How well do first-principles methods describe CdCl2-type CoCl2 (R-3m)?

### Formation energy
| source | value | notes |
|---|---|---|
| optB88-vdW | -0.802 eV/atom | calculated |
| r2SCANh | -1.243 eV/atom | calculated |
| DFT (LDA) | -0.672 eV/atom | calculated |
| DFT-PBEsol | -0.605 eV/atom | calculated |
| PBE0 | -1.284 eV/atom | calculated |
| DFT-r2SCAN | -1.024 eV/atom | calculated |
| PBE+U | -1.059 eV/atom | calculated |
| rVV10 | -0.784 eV/atom | calculated |
| DFT-PBE | -0.614 eV/atom | calculated |
| MS2 | -0.919 eV/atom | calculated |
| vdW-DF2 | -0.899 eV/atom | calculated |
| vdW-DF-cx | -0.676 eV/atom | calculated |
| DFT-HSE06 | -1.276 eV/atom | calculated |
| optB86b-vdW | -0.736 eV/atom | calculated |
| experiment | -313 kJ/mol, or -1.08 eV/atom | formation enthalpy, 298 K, assessed thermochemical data |

### Volume
| source | value | notes |
|---|---|---|
| LAK | 21.66 Å³/atom | calculated |
| r2SCANh | 21.89 Å³/atom | calculated |
| PBE+U | 25.26 Å³/atom | calculated |
| PBE0 | 24.43 Å³/atom | calculated |
| DFT-r2SCAN | 21.71 Å³/atom | calculated |
| BEEF-vdW | 22.68 Å³/atom | calculated |
| DFT-HSE06 | 24.46 Å³/atom | calculated |
| r2SCAN+rVV10 | 20.47 Å³/atom | calculated |
| DFT (LDA) | 18.29 Å³/atom | calculated |
| DFT-PBEsol | 20.41 Å³/atom | calculated |
| DFT-PBE | 24.25 Å³/atom | calculated |
| SCAN+rVV10 | 20.47 Å³/atom | calculated |
| rev-vdW-DF2 | 19.94 Å³/atom | calculated |
| r2SCAN+U+rVV10 | 20.88 Å³/atom | calculated |
| experiment | 21.09 Å³/atom | diffraction |

### Néel temperature
| source | value | notes |
|---|---|---|
| r2SCAN+U+rVV10 fit to orders, Monte Carlo | 20 K | calculated |
| r2SCAN+U+rVV10 | 20 K | calculated |
| r2SCAN+U fit to orders, Monte Carlo | 16 K | calculated |
| r2SCAN+rVV10 fit to orders, Monte Carlo | 36 K | calculated |
| experiment | 24.9 K | specific heat maximum |
| experiment | 25 K | hexagonal layered |
| experiment | 24.71 K | single crystal, lambda peak from magnetic ordering, heat capacity |
| experiment | 24.7 K | heat capacity |

### Band gap
| source | value | notes |
|---|---|---|
| HSE03 | 3.88 eV | calculated |
| HLE17, on the r2SCAN+U+rVV10 structure | 2.24 eV | calculated |
| MS2 | 1.72 eV | calculated |
| HISS, on the r2SCAN+U+rVV10 structure | 5.32 eV | calculated |
| B3LYP | 3.95 eV | calculated |
| mBJ | 3.63 eV | calculated |
| DFT-HSE06 | 4.17 eV | calculated |
| DFT (LDA) | 0.00 eV | calculated |
| r2SCAN with its own U and V, on the r2SCAN+U+rVV10 structure | 4.59 eV | calculated |
| GW (G₀W₀@r2SCAN) | 3.33 eV | calculated |
| PBE0 | 5.02 eV | calculated |
| M08-SO | 7.87 eV | calculated |
| vdW-DF3-opt2 | 0.12 eV | calculated |
| DFT-r2SCAN | 1.46 eV | calculated |
| experiment | 3.35 eV | optical gap, single crystal, charge-transfer absorption edge |